As measured, Cu2ZnSiS4 (orthorhombic, wurtzite-derived, Pmn21) has a band gap of 3.25 eV. With HSE06, we obtain for wurtz-kesterite CZSiS a computed band gap of 3.05 eV.
With r²SCAN, we obtain for rhombohedral In2Mg3B2 (space group R-3m, no. 166) a formation energy of -0.11 eV per atom.
With r²SCAN, we obtain for Hf4GaC2 (space group Cmcm) a principal plasma energy ratio ħω_p,mid/ħω_p,max of 0.69, a solar absorptance of a flat surface of 52 %, a T_vis (daylight, 10 nm thick film) of 33 %, a negative of the ratio of the real to the imaginary part of the permittivity at 633 nm of 0.00, an optical reflectance for 633 nm light of 43 % and an absolute reflectance anisotropy between polarizations at 633 nm of 8 points.
Calculations on SrGe2O5 (space group C2/c) with r²SCAN yield a net spin moment of 0.00 μ_B/atom.
With a calculation of effective masses (r2SCAN on HSE06's structure, without spin-orbit coupling), we obtain for orthorhombic Hf3PbO8 (space group Immm, no. 71) an energy separation between the highest and second-highest valence bands at the VBM k-point of 0.48 eV.
Calculations on the (20-3) surface of monoclinic Sn2HfS4 (space group C2/m, no. 12) with r2SCAN+rVV10 yield an E_surf of 0.19 J/m².
With r2SCAN+rVV10, we obtain for AgAl4Sb3Te2 (space group I-4m2) a net spin moment of 0.00 μ_B/atom.
With r2SCAN+U, we obtain for monoclinic Ti5Zn3Mg2O15 (space group Cc, no. 9) a modulus of rigidity (G) of 86 GPa and a Young's modulus of elasticity of 224 GPa.
Calculations on LiAg2PO4 (space group Pmn21) with a calculation of effective masses (r2SCAN on HSE06's structure, without spin-orbit coupling) yield a conduction-band density of states effective mass of 0.50 m_e, a hole density-of-states effective mass of 5.47 m_e, a ⟨mh*⟩ of 3.12 m_e, a smallest splitting between the lowest and next conduction bands near the conduction band minimum of 3.03 eV, a lightest principal electron mass of 0.42 m_e and a largest principal value of the conduction-band effective mass tensor of 0.56 m_e.
As measured, OsAsS (P21/c) has a band gap of 1.3 eV and a density of 10.07 g/cm³ (arsenopyrite type, 298 K, X-ray density). With HSE06, we obtain for osarsite (OsAsS) a computed direct gap Eg^dir of 2.22 eV, a computed fundamental gap including spin–orbit effects of 1.75 eV, a density of 10.20 g/cm³ and an E_hull (compound itself excluded from the hull) of -31 meV per atom.
Calculations on monoclinic TeS2O8 (space group C2/c, no. 15) with a learned potential, harmonic, on a structure that the potential relaxed and DFT didn't yield a lowest Γ-point optical phonon frequency from a machine-learned potential (negative if imaginary) of 46 cm-1, a maximum phonon frequency at Γ from a machine-learned interatomic potential (no NAC) of 1360 cm-1, a lowest vibrational wavenumber among modes that double the unit cell (machine-learned force field, negative when imaginary) of 20 cm-1, an imaginary soft-mode frequency from an ML potential (most negative value, 0 if none) of 0 cm-1, an upper limit of the phonon spectrum predicted by an ML potential of 1404 cm-1 and a mean phonon frequency ⟨ω⟩ (MLIP) of 510 cm-1.
Calculations on orthorhombic KCuO2 (potassium cuprate(III)) (space group Pmmm, no. 47) (temperature: 300) with HSE06 yield a HSE06 lattice thermal conductivity κ_lat in the c direction at 300 K from the phonon Boltzmann equation of 2.59 W/(m·K).
With HSE06, we obtain for rhombohedral AlSi8As (space group R3m, no. 160) a minimum direct CB1–CB2 splitting near the CBM (HSE06, up to 5 eV) of 0.13 eV.
Calculations on trigonal Zr5RbN6 (space group P-3m1, no. 164) with r²SCAN yield a density of 6.46 g/cm³, an E_hull (compound itself excluded from the hull) of 16 meV per atom, an E_coh of 6.53 eV per atom and a density of states at the Fermi energy of 0.24 per eV per atom.
With r²SCAN, we obtain for the (110) surface of monoclinic Os5Zr4Sc (space group C2/m, no. 12) a work function Φ of 3.68 eV.
With phonons alone in r2SCAN, at 300 K, we obtain for tetragonal YB4 (yttrium tetraboride) (space group P4/mbm, no. 127) a r2SCAN electron mean free path at 300 K of 18.6 nm.
With r²SCAN, we obtain for monoclinic ThLi2S3 (space group C2/m, no. 12) an average volume per atom of 21.4 Å³ per atom.
In experiments on Cu2O (Pn-3m), the shear modulus is 10.3 GPa (single crystal, ultrasonic) and the Young's modulus is 30.12 GPa. Calculations on cubic Cu2O (red copper oxide) (space group Pn-3m, no. 224) with r²SCAN yield a modulus of rigidity (G) of 8 GPa and a Young's modulus of elasticity of 22 GPa.
With r²SCAN, we obtain for the (10-14) surface of calcite-type iron(III) borate (space group R-3c, no. 167) an E_surf of 0.80 J/m².
Calculations on monoclinic AlBeSiO3N (space group P2_1/m, no. 11) with r²SCAN yield a modulus of rigidity (G) of 92 GPa and a Young's modulus of elasticity of 238 GPa.
With r2SCAN, for the best-conducting or the mean polarisation, we obtain for orthorhombic Ir3RuO8 (space group Immm, no. 71) (remark: above a zero of ε1 at 1.95 eV that is too damped to count) a lowest plasmon resonance energy (max-conductivity or avg. polarization) of 8.70 eV.
Calculations on Sr2La3B24H4 (space group I4/mmm) with r²SCAN yield a density of 4.12 g/cm³, an E_hull (compound itself excluded from the hull) of 15 meV per atom, an E_coh of 5.83 eV per atom and a density of states at the Fermi energy of 0.08 per eV per atom.
With Ziman's formula (on r2SCAN's electron-phonon coupling, with PBEsol's spin-orbit correction), we obtain for MgIr8Al7 (space group R-3m) a temperature coefficient of the phonon-limited resistivity at 300 K (r2SCAN, with any spin-orbit correction) of 0.406 % per K.
Calculations on orthorhombic Pt2GeTe (space group Pmc2_1, no. 26) with r2SCAN+rVV10 yield a formation energy of -0.27 eV per atom.